compound & space group & system & theory & remark & result & measured \\
\hline
Ce$_3$HfO$_8$ & Pm-3m, cubic & - & HSEsol & - & theoretical band gap E$_g$ 3.6 eV & - \\
Hf$_3$S$_8$Zr & - & 2D sheet & GGA-PBE & - & hole conductivity effective mass (directional harmonic mean) 0.259 m_0 & - \\
CSc$_2$Se(11-20) & R3m, rhombohedral & thickness t = 7.6 Å & PBE0 & - & EA 2.2 eV & - \\
In4AlP5 & Cm & - & HSE & - & theoretical largest gap near E$_F$ 1.749 eV; theoretical gap between the highest occupied and lowest unoccupied levels 1.749 eV & Al0.2In0.8P (P63mc): band gap = 1.8 eV (nanostructure, 300 K, broad cathodoluminescence peak assigned to the shell) \\
AgIrRu$_2$ & Pmmm, orthorhombic & - & PET-OMAD-S (machine-learned potential) & - & G$_{VRH}$ 118.7 GPa; E$_{VRH}$ 303.7 GPa; Poisson's ratio (Hill) 0.279; polycrystalline longitudinal sound velocity 5.155 km s⁻¹; S-wave velocity of the polycrystalline material 2.853 km s⁻¹; Debye temperature Θ$_D$ from the average sound velocity 389.9 K & - \\
GeMoSi & I4mm, tetragonal & - & GGA-PBEsol & without LO-TO splitting & maximum zone-center phonon frequency (no LO-TO splitting) 365 1/cm & - \\
Pb2MoWO8 & I-4 & - & LAK & - & hole conductivity effective mass (directional harmonic mean) 1.488 m_0; mixing energy relative to PbWO$_4$ and PbMoO$_4$ in the I41/a structure 0.139 meV atom⁻¹ & - \\
fcc In(001) & - & thickness t = 12.0 Å & GGA-PBE & - & density of states within about 0.2 eV of the Fermi energy 0.543 states/eV per atom & - \\
Ge7Si5 & P3m1 & Bi substituting for Si (site 4 of 5), 1 in 15 & vdW-DF-cx & - & theoretical gap between the highest occupied and lowest unoccupied levels 0.000 eV & - \\
GeS$_3$Sn & P2$_1$/c, monoclinic & - & rev-vdW-DF2 & - & avg. interlayer spacing 6.992 Å & - \\
GeNi$_2$Si(100) & Pmn2$_1$, orthorhombic & thickness t = 3.4 Å & RPBE & doubtful: it includes the strain energy of another functional's geometry & E$_{surf}$ 1.3 J/m² & - \\
Lu2YN3 & Immm & (010) surface, 4.8 Å film & PET-MAD-S 1.6+D3(BJ) (machine-learned potential) & - & E$_{surf}$ 1.5 J/m² & - \\
GeN$_4$SiSn & Pm, monoclinic & carbon dopant on a nitrogen site (site 8 of 8), 12.5% C doping & GGA-PBE & doubtful & theoretical largest gap near E$_F$ 0.610 eV & - \\
thortveitite-type In$_2$O$_7$Si$_2$(110) & - & thickness t = 15.6 Å & GGA-PBEsol & - & theoretical band gap E$_g$ 2.4 eV & - \\
Ga$_4$InN$_6$Y & P3m1, trigonal & arsenic dopant on a nitrogen site (site 3 of 6), 1/18 substitution & GGA-PBE & doubtful: it includes the strain energy of another functional's geometry & substitutional energy 0.7 eV & - \\
InGaPAs & Pmm2 & - & GGA-PBEsol & - & lattice parameter a 4.049 Å; cell length b 4.076 Å; c lattice constant 5.799 Å & - \\